Calculated properties

## RbHgBi [P6_3/mmc, hexagonal]
HSE06 results
net magnetic moment μ: 0.00 μ_B/atom

## TiVSb [P6_3/mmc, hexagonal]
r2SCAN results
volumetric mass density: 6.87 g/cm³
formation energy with respect to competing phases: 129 meV atom⁻¹
cohesive energy: 4.28 eV per atom
DOS(EF): 0.53 per eV per atom

## NiAs-type nickel bismuthide
PBEsol results
net magnetic moment μ: 0.00 μ_B/atom

## NaLiCoF4 [Cmcm, orthorhombic]
PBE results
net magnetic moment μ: 0.00 μ_B/atom

## Sr2FeSiO6 [Fm-3m, cubic]
r2SCAN+U results
volume per atom: 11.1 Å³/atom

## ZrNi4B [R3m, rhombohedral]
r2SCAN results
mismatch between the occupied parts of the Ni d band and the palladium d band: 0.26 eV

## NaSnP [P63mc]
HSE06 results
volume per atom: 26.3 Å³/atom

## BaMg2Sb2 [P-3m1]
r2SCAN results
volumetric mass density: 4.38 g/cm³
formation energy with respect to competing phases: -112 meV atom⁻¹
cohesive energy: 3.08 eV per atom
lab value: density = 4.47 g/cm³ (Al2CaSi2 type, X-ray density)

## CoTc2O8 [C2/c, monoclinic], element: Co
PBEsol+U+V results
mean Hubbard parameter U from linear-response calculations: 9.40 eV
mean linear-response V (metal–ligand): 1.79 eV
d character of the VBM (PBEsol+U+V): 4 %

## La2InSn2 [P4/mbm, tetragonal]
r2SCAN results
volumetric mass density: 6.85 g/cm³
cohesive energy: 4.15 eV per atom
DOS(EF): 0.552 per eV per atom

## PdTa2S6 [C2/m, monoclinic]
PBEsol results
ΔHf: -0.89 eV per atom

## Mn2SnSeS3 [Amm2]
HSE06 results
theoretical energy band gap: 1.27 eV

## ZnB2O4 [Pna21]
r2SCAN results
ΔHf: -2.30 eV per atom

## Sr2ScPaO6 [P2_1/c, monoclinic]
r2SCAN results
volumetric mass density: 6.24 g/cm³
formation energy with respect to competing phases: -26 meV atom⁻¹
cohesive energy: 6.75 eV per atom

## CsBaI3 [Pnma, orthorhombic]
HSE06 results
theoretical energy band gap: 4.53 eV

## NaAuF2 [R-3m, rhombohedral]
DD-r2SCANH with spin-orbit coupling results
theoretical energy band gap: 3.79 eV

## CaZnOS (calcium zinc oxysulfide) [P6_3mc, hexagonal]
r2SCANh results
theoretical lowest direct bandgap: 3.82 eV
volumetric mass density: 3.68 g/cm³
formation energy with respect to competing phases: 36 meV atom⁻¹
lab value: band gap = 3.7 eV (experimental value quoted from Sambrook et al. 2007), density = 3.66 g/cm³ (hexagonal, calculated from lattice parameters)

## RaTe2 [C2/c]
PBEsol results
ΔHf: -1.10 eV per atom

## MnAs2O6 [P-31m], double counting: following, kelvin: 600
PBEsol+DMFT at 600 K, paramagnetic results
DMFT band gap in the paramagnetic phase: 3.3 eV
largest dynamically screened local magnetic moment along a single axis in the paramagnetic phase (DMFT): 4.9 Bohr magnetons
largest DMFT instantaneous on-site magnetic moment (z component): 4.89 Bohr magnetons

## NbMo2Te5I [R3m, rhombohedral]
r2SCAN+rVV10 results
volumetric mass density: 7.33 g/cm³
formation energy with respect to competing phases: 32 meV atom⁻¹

## Sr2AuN [Cmcm, orthorhombic]
r2SCAN results
ΔHf: -0.75 eV per atom

## 1144-type KCaFe4As4
PBE results
largest atomic magnetic moment: 1.46 Bohr magnetons
μ0M: 0.00 T
spin polarization ratio at the Fermi energy (absolute value): 0.0 %
energy by which FM order is favored over the best competing order: -44 meV per magnetic atom

## BaFe2Se3 [Amm2, orthorhombic]
r2SCAN results
volumetric mass density: 5.30 g/cm³
formation energy with respect to competing phases: -23 meV atom⁻¹
cohesive energy: 4.25 eV per atom

## Li3CuO3 [P4_2/mnm, tetragonal]
r2SCAN results
volumetric mass density: 3.29 g/cm³
formation energy with respect to competing phases: -44 meV atom⁻¹
cohesive energy: 4.08 eV per atom
lab value: density = 3.17 g/cm³ (Li3AuO3 type, powder)

## BaSiOSe2 [P212121]
PBE results
volumetric mass density: 4.28 g/cm³
formation energy with respect to competing phases: 22 meV atom⁻¹
cohesive energy: 4.81 eV per atom

## GdMgAg2 [Fm-3m, cubic]
r2SCAN+rVV10 results
bulk modulus B: 72 GPa

## cubic cesium calcium chloride
PBE results
volume per atom: 32.7 Å³/atom

## La4Mg3FeNi16 [P-43m, cubic]
r2SCAN results
ΔHf: -0.18 eV per atom

## Pt2Ag2Au5In3 [P4/mmm]
r2SCAN results
volume per atom: 17.8 Å³/atom

## RbK2Cu3P2 [R-3m, rhombohedral]
r2SCAN results
ΔHf: -0.42 eV per atom

## Mn5Rh7Te2 [R-3m, rhombohedral]
r2SCAN results
volumetric mass density: 9.81 g/cm³
formation energy with respect to competing phases: 26 meV atom⁻¹
cohesive energy: 4.58 eV per atom
DOS(EF): 0.25 per eV per atom

## Hf2Ti3Ge3B [P6_3/mcm, hexagonal]
the learned potential PET-MAD, at its own relaxed structure and not DFT's results
mean atomic volume of the MLFF-optimized structure: 15.89 Å³/atom
formation energy ΔEf with structures relaxed and evaluated by a machine-learned interatomic potential: -0.726 eV per atom
ΔE_MLIP vs. competing phases (all phases MLIP-relaxed): 123 meV atom⁻¹